Calculated properties

Formula; Symmetry; System; Method; Average volume per atom [Å³ per atom]; experimental value
Sb2 Se1 Te2; C2/m; -; r2SCAN+D3(BJ); 31; Sb2 Se1 Te2 (R-3m): volume 30.32 Å³/atom (302 K, diffraction)
Sc2AlO; P63/mmc; -; MACE-MPA-0 (machine-learned potential); 16; -
As1 Ca3 Ga1 O3; P6₃/mmc; -; MACE-MPA-0 (machine-learned potential); 20; -
CaBi2ZrO6; R3; at 6 GPa; MACE-MPA-0 (machine-learned potential); 15; -
CsRbAu2Te2Se4; C2; -; OFR2; 32; -
ST12 Ge; -; -1.5% biaxial strain in the (001) plane; Tersoff (force field); 21; unstrained Ge (P43212): volume 20.45 Å³/atom (diffraction)
Nb1 Re3; P4₂/mmc; -; HSEsol+SOC; 15; -
C2 Si1 Zr1; Cm; -; PBEsol; 12; -